Simulation summary

At the r²SCAN level, TiGeSi(113) (No. 43) (remark: on the second side of (113), next to Ti) shows an activation barrier E_a for H₂(ads) dissociation calculated with the r2SCAN functional of 0.35 eV and a DFT-r2SCAN transition-state energy for bond cleavage in H₂ of -0.03 eV.
At the optB86b-vdW level, rhombohedral bismuth telluride (No. 166) shows a mean atomic volume of 35 Å³ per atom. Experiment gives it a volume of 33.87 Å³/atom (diffraction).
At the HSE level, BiIn3O6 (Ia-3) (carriers: electrons) shows a smallest principal electron effective mass (HSE06) of 1.11 m_e, a maximum eigenvalue of the electron effective mass tensor at the HSE06 level of 1.11 m_e, an assured m*_DOS,e (HSE06) of 1.07 m_e, an electron Fermi-surface complexity factor calculated with the HSE06 hybrid functional of 1, an assured HSE06 conduction-band complexity factor of 1 and a smallest HSE06-calculated vertical energy difference between the electron band and the next band near the CB edge of 0.78 eV.
At the r²SCAN level, La₂PS(101̄4) (No. 166) shows an E_surf of 0.7 J m⁻².
According to RPBE, Zr₄Pt₁₃Au₃(001) (No. 12) has a hydrogen adsorption energy calculated with the RPBE functional of -0.15 eV, an adsorption energy of OH calculated with the RPBE functional of 0.97 eV and a RPBE adsorption energy of H relative to that of OH of -1.12 eV.
According to r²SCAN, TaW (No. 227) has an elastic shear modulus of 75 GPa and a modulus of elasticity of 205 GPa.
According to r²SCAN, InMo₃O₆ (No. 1) has a mass per unit volume of 5.43 g cm⁻³, a ΔE vs. competing phases of 157 meV/atom and an E_coh of 5.38 eV atom⁻¹.
At the HSE level, ordered GaSb₀.₂₅P₀.₇₅ (No. 31) shows a calculated bandgap of 1.6 eV.
According to r²SCAN, Cs₃KLi₂(PO₄)₂ (No. 11) has a net magnetization of 0.0 μB per atom.
According to r²SCAN, Cu₂Cd₃Ge₄S₁₂ (No. 82) has a calculated bandgap of 1.6 eV.
According to r2SCAN+rVV10, the (1-20) surface of GdBi15Te15Se16S (P1) has an E_surf of 0.3 J m⁻².
According to r²SCAN, La₃SmNi₄(012) (No. 6) (no spin) has an E_surf of 0.9 J m⁻².